How well do first-principles methods describe C6H4BrNO2Pb (C2/c)?

Volume. Calculations give 12.78 Å³/atom with r2SCAN+rVV10. In the lab it is 13.16 Å³/atom (296 K, diffraction).